| Formula | Symmetry | Case | Functional | Remark | Result | observed |
|---|---|---|---|---|---|---|
| mercury telluride | No. 119 | - | r2SCAN | - | calculated band gap 0.00 eV | HgTe (F-43m): band gap = 0.0 eV (300 K) |
| FeCo | No. 65 | - | LDA | - | density of states within about 0.2 eV of the Fermi level 1.219 states/eV per atom; mean Fermi velocity 3.066 10⁵ m/s; spin polarisation near the Fermi level -46.26 %; largest spin moment on one atom 2.333 μB; energy relative to the P2/c structure -7.13 meV/atom | FeCo (Pm-3m): ordered moment = 2.9 μB (for Fe, ordered alloy, neutron diffraction and magnetometer) |
| Ta3Ni2Si | Fd-3m | - | PBE | - | largest spin moment on one atom 0.000 μB | - |
| InGaSc2N4 | P-42m | on the lattice of InGaAl2N4 | PBE | - | bulk modulus 258 GPa | - |
| SnNi5Er | No. 62 | - | PBE | - | lattice constant a 8.010 Å; lattice constant b 4.837 Å; lattice constant c 10.20 Å | - |
| Cd3Se2Te | No. 156 | [1-100], [11-20] shear strain component = +3.6% | PBE | - | energy relative to the unstrained cell 2.039 meV/atom; shear stress 0.568 GPa | - |
| Sn5Si3 | No. 8 | [010], [001] shear strain component = +0.75% | r2SCAN | - | mean distance to the nearest neighbour 2.631 Å; shortest distance from Si to its first shell of neighbours 2.586 Å; longest distance from Si to its first shell of neighbours 2.668 Å | - |
| Si2CGe | P63mc | - | PET-OMat-S (machine-learned potential) | - | energy of formation 0.34 eV/atom | - |
| sodium antimonate | No. 63 | - | LDA | doubtful: it includes the strain energy of another functional's geometry | energy relative to the Pnma structure 14.40 meV/atom | - |
| SrSnS3 | Amm2 | - | PET-OMat-S (machine-learned potential) | - | volume 25.6 Å³/atom | - |
| GeSi4C5 | No. 8 | +3% (100) biaxial strain | GFN1-xTB (tight binding) | - | calculated band gap 0.00 eV | - |
| zinc-blende aluminum arsenide | - | - | mBJ | - | hole mass (harmonic mean over directions) 0.301 m_e | - |
| Sn2InCu | No. 187 | - | r2SCAN+rVV10 | doubtful | density of states within about 0.2 eV of the Fermi level 0.397 states/eV per atom | - |
| Cd3Y2Al3 | P-6m2 | - | PBEsol | - | density of states within about 0.2 eV of the Fermi level 0.556 states/eV per atom | - |
| iron selenide | - | isolated sheet, strained +1.5% along both in-plane axes | PBEsol | doubtful | work function 4.45 eV | - |
| H2CdO2 | - | isolated sheet, strained -2% along both in-plane axes | PET-OMat-S (machine-learned potential) | - | lowest optical phonon at the zone centre (negative if imaginary) 206.6 cm⁻¹ | - |
| low cristobalite (silica) | - | [110], [001] shear strain component = +0.75% | BKS (force field) | without LO-TO splitting | top optical phonon 1235 cm-1 | unstrained SiO2 (P41212): highest zone-centre phonon = 1196 cm⁻¹ (powder, infrared spectroscopy) |
| CsCl-type nickel monoaluminide | - | +1.6% (111) biaxial strain | PBE | - | volume 12.4 Å³/atom | unstrained NiAl (Pm-3m): volume = 11.96 Å³/atom (diffraction) |
| MoWSe4 | No. 11 | +1.2% strain applied along the [100] axis | LDA | - | calculated band gap 0.00 eV | Mo0.5W0.5Se2 (monolayer, P63/mmc): optical gap = 1.65 eV (monolayer, 12 K, photoluminescence) |
| GeSiO4 | P21 | - | PBEsol | - | mean electron mass 0.67 m_e | - |
| Fe2TiO5 | Cmcm | - | PBEsol | doubtful | calculated smallest direct gap 0.545 eV | Fe2TiO5 (alloy, Cmcm): smallest direct gap = 2.16 eV (diffuse reflectance) |
| SrCaRu2O6 | P4/mmm | - | PBEsol | doubtful | net moment 0.34 μB/atom | - |
| Al6N5P | Cm | - | LAK | doubtful: it includes the strain energy of another functional's geometry | energy of formation -1.25 eV/atom | - |
| InGa3P3Sb | Pmm2 | -2.4% uniaxial strain along [100] | PBE | - | longest distance from P to its first shell of neighbours 2.581 Å; mean transverse strain 0.564 % | - |